First-principles data

Within HSE06, K2HgSnTe4 (I-42m) is found to have a computed E<sub>gap</sub> of 1.18 eV.

the trigonal cadmium antimonide CdSb<sub>2</sub> (02-21) surface (P-3m1) was studied in r2SCAN+D4, where its surface energy per unit area equals 0.50 J/m².

cubic scandium tin boride Sc<sub>3</sub>SnB (Pm-3m) was studied in PBEsol, where its elastic shear modulus equals 73 GPa and its Young's modulus of elasticity equals 172 GPa.

Within r2SCAN, hexagonal sodium aluminum germanide NaAl<sub>2</sub>Ge<sub>2</sub> (P6<sub>3</sub>/mmc) is found to have a ΔE<sub>f</sub> of -0.13 eV atom⁻¹.

Within r2SCAN, the (631) surface of Nb8Tc (I4/mmm) is found to have a surface energy per unit area of 2.65 J/m².

Within r2SCAN, the rhombohedral palladium tin fluoride PdSnF<sub>6</sub> (0001) surface (R-3) (remark: may be polar) is found to have a surface energy per unit area of 1.71 J/m².

Within r2SCAN+D4, Sb4Te2S (R-3m) is found to have a bulk modulus B<sub>0</sub> of 28 GPa.

Measurements on Li2S (Fm-3m) find a density of 1.63 g/cm³ (fluorite, X-ray) and a cohesive energy of 3.59 eV per atom (heats of formation). Within r2SCAN+rVV10, antifluorite lithium sulphide (Fm-3m) is found to have a density ρ of 1.67 g/cm³, an energy relative to the most stable decomposition products of -793 meV/atom and a crystal binding energy relative to isolated atoms of 3.62 eV atom⁻¹.

A (111) slab of monoclinic Fe<sub>2</sub>Al<sub>9</sub> intermetallic (P2<sub>1</sub>/c) was studied in r2SCAN, where its surface energy per unit area equals 1.31 J/m².

rhombohedral Ge<sub>5</sub>Te<sub>6</sub> (R-3m) was studied in Boltzmann equation in r2SCAN+D4, where its Wigner coherence term as a fraction of the total lattice thermal conductivity at 300 K (r2SCAN, Boltzmann transport) equals 16.69 % and its average frequency-normalised phonon broadening at 300 K from r2SCAN including dispersion interactions equals 2.7 %.

Within r2SCAN+rVV10, spinel Y<sub>2</sub>MgTe<sub>4</sub> is found to have a bulk modulus B<sub>0</sub> of 45 GPa.

Experiment gives LiTaO3 (R3c) a thermal conductivity of 4.04 W/(m K) (congruent, 48.5% Li/(Li+Ta), bulk). ferroelectric lithium tantalate (R3c) was studied in Boltzmann equation in r2SCAN, where its Wigner coherence term as a fraction of the total lattice thermal conductivity at 300 K (r2SCAN, Boltzmann transport) equals 6.00 %, its lattice thermal conductivity anisotropy ratio κ<sub>max</sub>/κ<sub>min</sub> at 300 K (BTE, r2SCAN) equals 1.39, its smallest principal value of the lattice thermal conductivity tensor at 300 K from the Boltzmann transport equation with r²SCAN equals 5.95 W/m·K, its average phonon linewidth-to-frequency ratio at 300 K from the Boltzmann transport equation with r2SCAN equals 2.60 % and its orientationally averaged κ<sub>lat</sub> at 300 K from r2SCAN equals 6.7 W/m·K.

Within r2SCAN, the double perovskite Sr<sub>2</sub>CaReO<sub>6</sub> (111) surface is found to have a surface energy per unit area of 1.08 J/m².

Within HSE06, rhombohedral ordered ZnTe<sub>0.25</sub>S<sub>0.75</sub> (R3m) is found to have a computed E<sub>gap</sub> of 1.14 eV.

When Pd3P (Pnma) is measured, the density is 10.275 g/cm³ (x-ray). orthorhombic palladium phosphide Pd<sub>3</sub>P (Pnma) was studied in PBEsol, where its density ρ equals 10.20 g/cm³ and its electronic density of states at the Fermi level N(E<sub>F</sub>) equals 0.36 per eV per atom.

Within r2SCAN, tetragonal ScPtCu<sub>2</sub> intermetallic (I4/mmm) is found to have a magnetic moment of 0.00 μB/atom.

Within r2SCAN+U+rVV10, cubic magnesium molybdenum oxide MgMo<sub>2</sub>O<sub>4</sub> (Fd-3m) is found to have a bulk modulus B<sub>0</sub> of 161 GPa.

Within r2SCAN+U, monoclinic silver copper iron oxide Ag<sub>2</sub>CuFeO<sub>4</sub> (P2/m) (temperature: 300, grain: 1) (remark: without scattering by spins) is found to have a lattice thermal conductivity along the most conductive direction at 300 K (BTE, r2SCAN+U) of 30.54 W/m·K, a κ<sub>l</sub>,avg (300 K, isotopically pure, BTE, r²SCAN+U) of 22.02 W/m·K, a lattice thermal conductivity along the a axis at 300 K from the Boltzmann transport equation with r2SCAN+U of 17.12 W/m·K, a lattice contribution to the thermal conductivity along b at 300 K (Peierls–Boltzmann equation, r2SCAN with a Hubbard U correction) of 17.63 W/m·K and a lattice thermal conductivity along the c axis at 300 K (BTE, r2SCAN+U) of 29.45 W/m·K.

In the lab, SrH2 (Pnma) shows a volume of 14.93 Å³/atom (293 K, diffraction). Within optB86b-vdW, cotunnite-type SrH2 (Pnma) is found to have a mean atomic volume of 14.6 Å³ per atom.

Within r2SCAN+rVV10, tetragonal Y<sub>5</sub>SbTe<sub>4</sub> (I4/mmm) is found to have a mean atomic volume of 29.2 Å³ per atom.

Within r2SCAN+rVV10, tetragonal barium bismuth oxide Ba<sub>6</sub>Bi<sub>3</sub>O<sub>2</sub> (I4/mmm) is found to have a transparency bandwidth above the lowest plasmon energy of 0.83 eV, an energy width of the hyperbolic regime of 0.00 eV, a chroma √(a*² + b*²) of 4, a CIE 1976 lightness (L*) of 58, a redness (a*) of -1 and a color coordinate b* of -4.

Within r2SCAN, orthorhombic niobium boride Nb<sub>3</sub>B<sub>4</sub> (Immm) is found to have a line resistivity at 8 nm linewidth and 300 K (square cross-section, r2SCAN with any spin-orbit coupling correction) of 18.7 micro-ohm cm, a Drude relaxation time at 300 K (r2SCAN, with any spin-orbit correction) of 14.7 fs, a Ziman resistivity ρ<sub>e</sub>-ph at T = 77 K (r²SCAN plus SOC correction, if any) of 0.65 micro-ohm cm, a bare plasma frequency from the r2SCAN functional, after any correction for spin-orbit effects of 5.83 eV, a phonon-limited TCR at 300 K (r2SCAN, including any SOC correction) of 0.461 % per K and a r2SCAN electrical resistivity anisotropy ratio (max/min, including any SOC correction) of 1.43.

Within r2SCAN, monoclinic Ba<sub>2</sub>SrTeO<sub>6</sub> (C2/m) is found to have a mean atomic volume of 15.9 Å³ per atom.

Experimentally, LaGaO3 (Pnma) has a density of 7.208 g/cm³ (perovskite, from unit-cell volume). Within r2SCAN+rVV10, orthorhombic lanthanum gallate (Pnma) is found to have a density ρ of 7.28 g/cm³, an energy relative to the most stable decomposition products of -45 meV/atom and a crystal binding energy relative to isolated atoms of 6.21 eV atom⁻¹.

monoclinic BeGeAsP (Cc) was studied in AMSET without the carriers' screening of phonons (r2SCAN's bands fitted to HSE06's, with spin-orbit coupling), where its AMSET-calculated electron mobility μ<sub>e</sub> at 600 K equals 210 cm²/(V s), its (S²σ)_max (n-type, T = 600 K, AMSET) equals 34.1 μW/(cm K²), its AMSET-predicted Seebeck coefficient α at 600 K for 10¹⁹ cm⁻³ electron doping equals -345 uV/K, its maximum figure of merit zT under electron doping at 600 K using an assumed lattice thermal conductivity equals 1.10, its electron mobility μ<sub>e</sub> at 600 K along the second-highest-mobility axis (AMSET) equals 229 cm²/(V s) and its polar optical phonon scattering rate of electrons in the pure crystal at 600 K equals 18.0 per ps.

HgBeSe2 (I-42d) was studied in HSE06, where its computed smallest direct gap equals 1.89 eV, its density ρ equals 6.85 g/cm³ and its energy relative to the most stable decomposition products equals 34 meV/atom.

Within phonons alone in r2SCAN, at 300 K, cubic LiCu intermetallic (Fd-3m) is found to have an electron MFP at 300 K (r²SCAN, incl. SOC correction if any) of 9.2 nm and a phonon-limited electrical resistivity at 300 K (r2SCAN, including any spin-orbit correction) of 11.20 micro-ohm cm.

Within r2SCAN, BeSe (P63/mmc) is found to have an elastic shear modulus of 21 GPa and a Young's modulus of elasticity of 60 GPa.

Measurements on TaON (P21/c) find a band gap of 2.29 eV. Within r2SCANh, baddeleyite-type tantalum oxynitride is found to have a computed E<sub>gap</sub> of 3.07 eV.

Within r2SCAN, rhombohedral manganese titanium selenide MnTi<sub>3</sub>Se<sub>6</sub> (R-3) is found to have a MFP below which phonons contribute 50% of κ<sub>lat</sub> at 300 K (r²SCAN, BTE) of 23.2 nm and a proportion of heat-carrying phonon scattering due to four-phonon interactions in an r2SCAN BTE calculation at 300 K of 7.7 %.

Within r2SCAN, Fe5Ga3 (Cmmm) is found to have an elastic shear modulus of 51 GPa and a Young's modulus of elasticity of 138 GPa.

Within r2SCAN, the hexagonal strontium zinc germanide SrZnGe (0001) surface (P-6m2) is found to have a surface energy per unit area of 0.96 J/m².